DFT results

## FeKSe$_2$ [C2/c, monoclinic], under biaxial strain of +2% in the (001) plane, other dimensions fixed
DFT (r2SCAN) results
nearest-neighbor distance averaged over all atoms: 2.630 Å
shortest Se–neighbor distance in the first coordination shell: 2.363 Å
distance from Se to its farthest first-shell neighbor: 2.371 Å

## NiCrSe$_2$ [P$\bar{3}$m1, trigonal]
AM05 results
mean density of states in a window of roughly ±0.2 eV centred on E$_F$: 0.665 states/eV per atom
avg. Fermi velocity v$_F$: 3.312 10⁵ m/s
spin polarisation of the electronic states near the Fermi level: 51.52 %
largest on-site spin moment: 2.655 μ_B

## PdHg$_3$Mn$_4$ [Im$\bar{3}$m, cubic]
DFT-LDA results
mean atomic volume: 15 Å^3/atom

## P [Cmce]
PBE+D3(BJ) results
distance from P to its farthest first-shell neighbor: 2.252 Å

## SbBiSeTe$_2$ [R3m, rhombohedral]
PBE+D3(BJ) results
E$_{form}$: -0.2 eV atom⁻¹

## iron [Im$\bar{3}$m, cubic], under biaxial strain of +0.8% in the (001) plane
DFT (r2SCAN) results
net spin moment: 2.5 μB/atom
lab value: unstrained Fe (bcc, Im-3m): saturation moment per atom = 2.2 μB

## ZrNbO$_4$ [P4/mmm, tetragonal]
DFT (PBEsol) results
density: 6.566 g/cm³
nearest-neighbor distance averaged over all atoms: 2.157 Å
lattice constant a: 3.553 Å
unit-cell edge length c: 4.971 Å
average of the 8 shortest interatomic distances from the Nb site: 2.151 Å

## Mo2FeB2 [P4/mbm]
DFT (PBE) results
mean density of states in a window of roughly ±0.2 eV centred on E$_F$: 0.531 states/eV per atom
spin polarisation of the electronic states near the Fermi level: -28.90 %
largest on-site spin moment: 1.670 μ_B

## α-quartz SiO2 [P3221], +3.6% biaxial strain in the (0001) plane
DFT (PBEsol) results
total (electronic + ionic) dielectric constant: 5
lab value: unstrained SiO2 (hexagonal, P3121): static permittivity = 4.5 (at 1 MHz)

## chromium monosilicide [Pm$\bar{3}$m, cubic]
AM05 results
mean atomic volume: 11 Å^3/atom
lab value: CrSi (P213): volume = 12.33 Å³/atom (diffraction)

## Al$_4$ScBN$_6$ [P3m1, trigonal], constrained to the GaAl$_4$BN$_6$ lattice
DFT (PBE) results
calculated VBM–CBM gap: 2.8 eV

## Al$_2$NiTi [Pmc2$_1$, orthorhombic], under biaxial strain of +2% in the (100) plane
PET-MAD-S 1.6 (machine-learned potential) results
strain energy: 6.948 meV/atom
average in-plane stress (tensile positive): 3.555 GPa

## Al$_2$GaAs$_2$P [Cm, monoclinic], uniaxial [100] strain of +3.6%, laterally clamped
DFT (PBE) results
electron effective mass: 0.09 mₑ

## chromium nitride [I4/mmm, tetragonal]
DFT-LDA results
net spin moment: 0.0 μB/atom

## AlCu$_2$Ru [F$\bar{4}$3m, cubic]
revPBE results
E$_{form}$: -0.2 eV atom⁻¹

## La2GaAlSe6 [C2/m]
DFT-LDA results
E$_{form}$: -1.2 eV atom⁻¹